Calculated properties

Ga2AlNAs2 [Cm] by r²SCAN → volume 18.2 Å³ per atom
Na2TaNbO6 [P4/m] by HSE06@PBE → calculated smallest direct gap 4.211 eV
ordered Ge0.25Si0.75 [Imm2], (010) in-plane biaxial strain of +1% by PBEsol (remark: without LO-TO splitting) → highest zone-center phonon frequency 485 cm⁻¹ [measured: Ge0.25Si0.75 (diamond-type random alloy, Fd-3m): highest zone-centre phonon = 502 cm⁻¹ (film, 300 K, Raman scattering)]
ordered Ga0.5Al0.5Sb [P-4m2] by r²SCAN (remark: doubtful) → mean electronic relative permittivity 12.53
Ba2AuInCl8 [P4mm] by PBE+D4 → density of states within about 0.4 eV of the Fermi level 0.116 states/eV per atom
LaLuO3 [C2/m], ε_[100] = -1%, uniaxial by MACE-MPA-0+D3(BJ) (machine-learned potential) → energy relative to the unstrained cell 0.558 meV/atom, uniaxial stress, positive in tension -1.243 GPa
MoS2, isolated sheet, ε_biax = +4% in plane by MACE-MPA-0+D3(BJ) (machine-learned potential) → lowest optical phonon at the zone centre (negative if imaginary) 236.5 cm⁻¹
GaGe2SbS5, isolated sheet by HSE06 (remark: doubtful) → ionization potential 5.25 eV
Ru6Ge2Si [P-6], +1% biaxial strain in the (0001) plane by PET-OMAD-S (machine-learned potential) → volume 13.9 Å³ per atom
NaYPb2O6 [P4/mmm] by SevenNet-l3i5 (machine-learned potential) (remark: without LO-TO splitting) → highest zone-center phonon frequency 598 cm⁻¹
SnPI [P3m1] by vdW-DF2 (remark: doubtful: the cell is unstable against strain in DFT) → elastic constant C11 26.81 GPa, elastic constant C12 48.48 GPa, elastic constant C13 16.96 GPa, elastic constant C33 26.88 GPa, elastic constant C44 -42.65 GPa
ordered Ge0.9Si0.1 [I-4m2], under +1.5% shear between [100] and [001] by Tersoff (force field) → energy relative to the unstrained cell 1.057 meV/atom, shear stress 1.010 GPa